Calculated properties

Compound; Space group; System; experiment; Theory; Remark; Cell volume per atom [Å³ per atom]
Au2Nb3S6Te; No. 189; -; -; WC; -; 18.7
CsPbBr2I; No. 123; -; -; PET-OMat-S (machine-learned potential); -; 46.3
Mn3ZnCr8O16; No. 21; -; -; PBE+U; -; 11.2
YO; No. 216; biaxially strained by +1% in the (110) plane; -; GGA-PBE; -; 18.7
Ba2PbSnO6; P4/mmm; -3% biaxial strain in the (001) plane; -; GGA-PBE; -; 15.0
MoCTe; No. 36; -; -; PBE+D3(BJ); -; 16.5
spinel MgFe2O4; -; -; volume = 10.43 Å³/atom (diffraction); GGA-PBE; not the ground state; 11.1
Hf2Zr2NbN5; No. 166; -; -; rSCAN; -; 11.5
NbW; Pm-3m; -; -; GGA-PBE; -; 16.9
A15 Ta3Sn; -; biaxially strained by +2.4% in the (001) plane; unstrained Ta3Sn (Pm-3n): volume = 18.36 Å³/atom (diffraction); GGA-PBE; -; 19.5
MgCO3; No. 62; -; MgCO3 (R-3c): volume = 9.30 Å³/atom (diffraction); GGA-PBE; -; 10.0
Pb2SO5; C2/m; -; volume = 15.39 Å³/atom (diffraction); MACE-MPA-0 (machine-learned potential); -; 16.8
RbCuO; I4/mmm; started as I4/mmm; volume = 22.04 Å³/atom (diffraction); MACE-MPA-0 (machine-learned potential); -; 23.0
TiBiFe2O6; No. 146; pressure: 12 GPa; -; GGA-PBE; -; 10.9
HfZrTiN3; P3m1; -; -; r²SCAN; -; 11.1
Ni3C; Pnma; -; -; LDA; doubtful; 8.7